Simulation summary

Bi<sub>2</sub>Fe<sub>4</sub>O<sub>9</sub> (space group Pbam, No. 55) by HSE06+D3 (remark: D3 may have made this false) -> spin magnetic moment of Fe 3.98 Bohr magnetons, spin magnetic moment of O 0.18 Bohr magnetons [expt.: ordered moment 3.73 μB (single crystal, for Fe, 15 K, single-crystal neutron diffraction)]
Fe<sub>2</sub>Ge<sub>3</sub> (space group P-4c2, No. 116) by r²SCANh -> spin magnetic moment of Fe 2.47 Bohr magnetons
orthoferrite FeO<sub>3</sub>Tb by B3LYP (remark: 4f moments left out) -> spin magnetic moment of Fe 3.92 Bohr magnetons [expt.: ordered moment 4.8 μB (for Fe, 97 K)]
L10 FePt by r²SCANh -> spin magnetic moment of Fe 3.44 Bohr magnetons, spin magnetic moment of Pt 0.39 Bohr magnetons [expt.: ordered moment 2.8 μB (for Fe, by neutron diffraction, on a bulk sample)]
BaF<sub>4</sub>Fe (space group Cmc2<sub>1</sub>, No. 36) by RPBE -> spin magnetic moment of Fe 3.32 Bohr magnetons [expt.: ordered moment 4.2 μB (for Fe)]
fayalite (Fe<sub>2</sub>O<sub>4</sub>Si) by LAK -> spin magnetic moment of Fe 3.48 Bohr magnetons [expt.: ordered moment 4 μB (fayalite, for Fe, 10 K, M2 site, neutron diffraction)]
yttrium iron garnet (Fe<sub>5</sub>O<sub>12</sub>Y<sub>3</sub>) by HSE06+D3 -> spin magnetic moment of Fe 4.01 Bohr magnetons [expt.: ordered moment 3.75 μB (garnet, for Fe, octahedral (a) site, polarized neutron diffraction)]
FeO<sub>3</sub>Tm (space group Pnma, No. 62) by r²SCAN+D3 (remark: 4f moments left out) -> spin magnetic moment of Fe 3.79 Bohr magnetons
ClFeO (space group Pmmn, No. 59) by HSE06 -> spin magnetic moment of Fe 3.94 Bohr magnetons
rhombohedral BiFeO<sub>3</sub> (space group R3c, No. 161) by rev-vdW-DF2 -> spin magnetic moment of Fe 3.44 Bohr magnetons [expt.: ordered moment 3.7 μB (perovskite, for Fe, neutron diffraction)]
awaruite (FeNi<sub>3</sub>) by vdW-DF3-opt2 -> spin magnetic moment of Fe 2.86 Bohr magnetons, spin magnetic moment of Ni 0.67 Bohr magnetons [expt.: ordered moment 3.1 μB (single crystal, for Fe, 300 K, atomically ordered, neutron scattering), ordered moment 0.65 μB (for Ni, neutron diffraction)]
cubic FeGe by vdW-DF-cx -> spin magnetic moment of Fe 1.11 Bohr magnetons [expt.: ordered moment 1 μB (cubic B20, for Fe, quoted from earlier work)]
kagome Fe<sub>3</sub>Sn<sub>2</sub> by BLYP -> spin magnetic moment of Fe 2.19 Bohr magnetons [expt.: ordered moment 2.1 μB (single crystal, for Fe, 5 K, saturation magnetization per Fe)]
Fe<sub>4</sub>P<sub>12</sub>Pr (space group Im-3, No. 204) by OFR2 (remark: 4f moments left out) -> spin magnetic moment of Fe 0.00 Bohr magnetons
FeCr2O4 (space group Fd-3m) by LDA -> spin magnetic moment of Fe 2.89 Bohr magnetons, spin magnetic moment of Cr 2.15 Bohr magnetons
schafarzikite (FeO<sub>4</sub>Sb<sub>2</sub>) by optB88-vdW -> spin magnetic moment of Fe 3.32 Bohr magnetons [expt.: ordered moment 3.8 μB (for Fe, 4.2 K, neutron powder diffraction)]